DFT results

Sc4PtCu2Al [R-3m]; r²SCAN; a-axis length 4.640 Å; cell length c 22.93 Å; D_calc 6.164 g/cm^3; mean nearest-neighbour distance 2.775 Å; shortest nearest-neighbor distance 2.731 Å
GeLa₂Rh₃ [R-3m, #166], Ge-site In (InGe), 1 in every 4 substituted; r²SCAN; substitutional energy 0.72 eV
In4Ga4As5Sb3 [Amm2], Te substituting for Sb (site 2 of 2), 1 in 6; vdW-DF-cx (remark: doubtful: it includes the strain energy of another functional's geometry); substitutional energy -0.07 eV
Ag₂GaZn₈ (100) [C2/m, #12], d_slab = 20.1 Å; LDA (remark: doubtful); N(E) within ~0.2 eV of EF 0.282 states/eV per atom
Bi₂IInSe₄ [C2/m, #12], neutral In on the Bi site (InBi), supercell size: 24 atoms, reference: pure elements; r²SCAN+SOC (remark: doubtful: it includes the strain energy of another functional's geometry); energy of formation -0.09 eV
AlMg₂Pd₄Y (10-10) [R-3m, #166], d_slab = 6.5 Å; GGA-PBEsol (remark: doubtful); N(E) within ~0.2 eV of EF 0.401 states/eV per atom
NiAs-type PdTe; r²SCAN; cell volume per atom 21.7 Å^3/atom; vs measured: volume = 21.17 Å³/atom (diffraction)
AgNO₃ (001) [P2₁2₁2, #18], d_slab = 10.2 Å; HSE; calculated minimum direct energy gap 4.144 eV
LaY2Ga3N6 [C2]; vdW-DF (remark: doubtful: it includes the strain energy of another functional's geometry); formation energy from the elements -1.09 eV atom⁻¹
SnSi3As4S4 [P1]; rev-vdW-DF2; conduction-band effective mass 0.43 mₑ
V2MnRu3 [P4/mmm], (101) surface, 5.7 Å film; r²SCAN (remark: not the ground state); net magnetization 1.01 μB per atom
AuRu₂Sc₃ (110) [P4/mmm, #123], d_slab = 9.2 Å; r²SCAN+SOC (remark: doubtful: it includes the strain energy of another functional's geometry); surface energy σ 1.86 J/m2
OZr₂, (010) thin film, thickness of about 8 Å, with substitution of the outermost Zr by Hf; HISS (remark: doubtful: this k-mesh is coarse for a metal); vacuum work function 3.90 eV
Br₆Ca₂Mn, Br-site Se (SeBr) (next to 2 Ca and 1 Mn) in a sheet, 1 in every 18 substituted; HLE17 (remark: doubtful); cell spin magnetic moment 6 Bohr magnetons; largest on-site spin moment 4.609 Bohr magnetons
α-GeSe, Ge-site Rh (RhGe), 1 in every 16 substituted; MVS; cell spin magnetic moment 0.991 Bohr magnetons; largest on-site spin moment 0.616 Bohr magnetons
Al₃Pt₂ [P-3m1, #164], Pt-site Y (YPt), 1 in every 12 substituted; optB88-vdW; N(E) within ~0.4 eV of EF 0.218 states/eV per atom